DFT results

- CTiV (P3m1): PET-OMat-S (machine-learned potential) Voigt–Reuss–Hill shear modulus 59.86 GPa, Young's modulus (Voigt–Reuss–Hill average) 161.1 GPa, elastic modulus C11 363.8 GPa, elastic modulus C12 100.4 GPa, elastic modulus C13 76.11 GPa, elastic modulus C33 335.3 GPa
- Al3CuIrMo3 (P3m1): PET-MAD-S 1.6 (machine-learned potential) Voigt–Reuss–Hill shear modulus 73.08 GPa, Young's modulus (Voigt–Reuss–Hill average) 190.9 GPa, elastic modulus C11 268.6 GPa, elastic modulus C12 111.6 GPa, elastic modulus C13 99.08 GPa, elastic modulus C33 320.2 GPa
- delta′-NbN (P63/mmc): PET-MAD-S 1.6 (machine-learned potential) Voigt–Reuss–Hill shear modulus 217.2 GPa, Young's modulus (Voigt–Reuss–Hill average) 516.2 GPa, relative total energy (I41md phase taken as zero) 185.3 meV per atom; vs expt.: NbN (hexagonal epsilon-NbN, P63/mmc): shear modulus 200.5 GPa (ceramic, 300 K, ultrasonic interferometry); NbN (hexagonal): Young's modulus 480 GPa
- ordered Mg0.25Cd0.125Zn0.625Se (R3m): PET-OMat-S (machine-learned potential) Voigt–Reuss–Hill shear modulus 21.66 GPa, Young's modulus (Voigt–Reuss–Hill average) 56.87 GPa, elastic modulus C11 81.38 GPa, elastic modulus C12 37.41 GPa, elastic modulus C13 30.84 GPa, elastic modulus C33 94.14 GPa
- GeS4Se4Sn2Zr (C2): PET-OMAD-S (machine-learned potential) Voigt–Reuss–Hill shear modulus 7.77 GPa, Young's modulus (Voigt–Reuss–Hill average) 19.93 GPa, Poisson's ratio (Voigt–Reuss–Hill average) 0.282, longitudinal sound velocity v_l (polycrystalline) 2.482 km s⁻¹, v_t (polycrystal) 1.368 km s⁻¹, θ_D from elastic constants 149.2 K
- Ni3Zr (Pm-3m), fixed TiNi3 cell: SevenNet-l3i5 (machine-learned potential) Voigt–Reuss–Hill shear modulus 76.41 GPa, Young's modulus (Voigt–Reuss–Hill average) 212.2 GPa, elastic modulus C11 390.7 GPa, elastic modulus C12 281.2 GPa, elastic modulus C44 95.54 GPa, Poisson's ratio (Voigt–Reuss–Hill average) 0.389
- CMoTi (P3m1): MACE-MPA-0 (machine-learned potential) Voigt–Reuss–Hill shear modulus 79.62 GPa, Young's modulus (Voigt–Reuss–Hill average) 217.4 GPa, elastic modulus C11 456.6 GPa, elastic modulus C12 189.3 GPa, elastic modulus C13 168.7 GPa, elastic modulus C33 455.8 GPa
- ordered Hf0.2Zr0.8O2 (I4/m): r²SCAN Voigt–Reuss–Hill shear modulus 117.1 GPa, Young's modulus (Voigt–Reuss–Hill average) 305.5 GPa, elastic modulus C11 512.6 GPa, elastic modulus C12 162.7 GPa, elastic modulus C13 104.2 GPa
- ordered Mg0.5Cd0.25Zn0.25Se (C2/m): GGA-PBEsol Voigt–Reuss–Hill shear modulus 35.78 GPa, Young's modulus (Voigt–Reuss–Hill average) 91.65 GPa, Poisson's ratio (Voigt–Reuss–Hill average) 0.281, longitudinal sound velocity v_l (polycrystalline) 4.611 km s⁻¹, v_t (polycrystal) 2.545 km s⁻¹
- rock-salt HfN (Fm-3m): PET-OMat-S (machine-learned potential) Voigt–Reuss–Hill shear modulus 134.8 GPa, Young's modulus (Voigt–Reuss–Hill average) 343.7 GPa, elastic modulus C11 521.7 GPa, elastic modulus C12 121.2 GPa, elastic modulus C44 103.2 GPa, Poisson's ratio (Voigt–Reuss–Hill average) 0.275; vs expt.: shear modulus 141 GPa (isotropic average), Young's modulus 420 GPa (ceramic, 298 K, 5% porosity), C11 679 GPa (rock salt), C12 119 GPa (295 K, neutron scattering), C44 150 GPa (rock salt), Poisson's ratio 0.25 (cubic)
- Li2NbO6V (P4/m): SevenNet-l3i5 (machine-learned potential) Voigt–Reuss–Hill shear modulus 85.88 GPa, Young's modulus (Voigt–Reuss–Hill average) 214.3 GPa, elastic modulus C11 216.6 GPa, elastic modulus C12 102.2 GPa, elastic modulus C13 61.75 GPa, elastic modulus C33 419.3 GPa
- B4GaTa (Pmmm): MACE-MPA-0 (machine-learned potential) (remark: doubtful: it relaxed to a cell whose proportions differ from the given one's by over 8%) Voigt–Reuss–Hill shear modulus 79.23 GPa, Young's modulus (Voigt–Reuss–Hill average) 216.1 GPa
- Li2TaNbO6 (P4/m): MACE-MPA-0 (machine-learned potential) Voigt–Reuss–Hill shear modulus 92.71 GPa, Young's modulus (Voigt–Reuss–Hill average) 227.9 GPa, elastic modulus C11 223.2 GPa, elastic modulus C12 96.18 GPa, elastic modulus C13 57.45 GPa, elastic modulus C33 423.1 GPa
- NiTaNbMo3 (Cmm2): PET-OMat-S (machine-learned potential) Voigt–Reuss–Hill shear modulus 68.07 GPa, Young's modulus (Voigt–Reuss–Hill average) 184.7 GPa, Poisson's ratio (Voigt–Reuss–Hill average) 0.356, longitudinal sound velocity v_l (polycrystalline) 5.290 km s⁻¹, v_t (polycrystal) 2.498 km s⁻¹, θ_D from elastic constants 333.9 K
- AgBr6InRb2 (Fm-3m), fixed Cs2AgInBr6 cell: PET-OMAD-S (machine-learned potential) Voigt–Reuss–Hill shear modulus 8.26 GPa, Young's modulus (Voigt–Reuss–Hill average) 22.26 GPa, elastic modulus C11 40.18 GPa, elastic modulus C12 16.36 GPa, elastic modulus C44 6.44 GPa, Poisson's ratio (Voigt–Reuss–Hill average) 0.347
- Mg2O8SiSn2 (C2/m): MACE-MPA-0 (machine-learned potential) Voigt–Reuss–Hill shear modulus 44.88 GPa, Young's modulus (Voigt–Reuss–Hill average) 117.9 GPa
- GeMgY (Cmcm): MACE-MPA-0 (machine-learned potential) Voigt–Reuss–Hill shear modulus 43.47 GPa, Young's modulus (Voigt–Reuss–Hill average) 105.5 GPa, Poisson's ratio (Voigt–Reuss–Hill average) 0.213, longitudinal sound velocity v_l (polycrystalline) 5.110 km s⁻¹, v_t (polycrystal) 3.085 km s⁻¹, θ_D from elastic constants 359.6 K
- Ge4NiPdPt2 (Pm): PET-OMat-S (machine-learned potential) Voigt–Reuss–Hill shear modulus 46.94 GPa, Young's modulus (Voigt–Reuss–Hill average) 125.8 GPa
- Zr2TiNbN4 (Pmmm): MACE-MPA-0 (machine-learned potential) Voigt–Reuss–Hill shear modulus 114.9 GPa, Young's modulus (Voigt–Reuss–Hill average) 301.9 GPa, Poisson's ratio (Voigt–Reuss–Hill average) 0.314, longitudinal sound velocity v_l (polycrystalline) 7.817 km s⁻¹, v_t (polycrystal) 4.071 km s⁻¹, θ_D from elastic constants 603.4 K
- Co3Ge2SiTi3 (P-62m): PET-OMat-S (machine-learned potential) Voigt–Reuss–Hill shear modulus 83.14 GPa, Young's modulus (Voigt–Reuss–Hill average) 214.1 GPa, elastic modulus C11 264.2 GPa, elastic modulus C12 107.8 GPa, elastic modulus C13 129.3 GPa, elastic modulus C33 252.9 GPa
- AgMn6N2Zn (P4/mmm): MACE-MPA-0 (machine-learned potential) Voigt–Reuss–Hill shear modulus 73.19 GPa, Young's modulus (Voigt–Reuss–Hill average) 183.6 GPa, elastic modulus C11 209.0 GPa, elastic modulus C12 76.83 GPa, elastic modulus C13 82.84 GPa, elastic modulus C33 217.7 GPa
- As4Ge3 (Fd-3m): SevenNet-0 (machine-learned potential) Voigt–Reuss–Hill shear modulus 3.79 GPa, Young's modulus (Voigt–Reuss–Hill average) 11.16 GPa, elastic modulus C11 66.13 GPa, elastic modulus C12 65.70 GPa, elastic modulus C44 11.63 GPa
- RuS4Ti (Cmmm): PET-OMat-S (machine-learned potential) Voigt–Reuss–Hill shear modulus 25.34 GPa, Young's modulus (Voigt–Reuss–Hill average) 69.75 GPa, Poisson's ratio (Voigt–Reuss–Hill average) 0.377, longitudinal sound velocity v_l (polycrystalline) 5.583 km s⁻¹, v_t (polycrystal) 2.485 km s⁻¹, θ_D from elastic constants 314.5 K
- Ca3PbO (Pm-3m), on the lattice of Ba3PbO: WC (remark: doubtful) Voigt–Reuss–Hill shear modulus 11.72 GPa, Young's modulus (Voigt–Reuss–Hill average) 20.80 GPa, elastic modulus C11 10.82 GPa, elastic modulus C12 3.08 GPa, elastic modulus C44 23.54 GPa, Poisson's ratio (Voigt–Reuss–Hill average) -0.113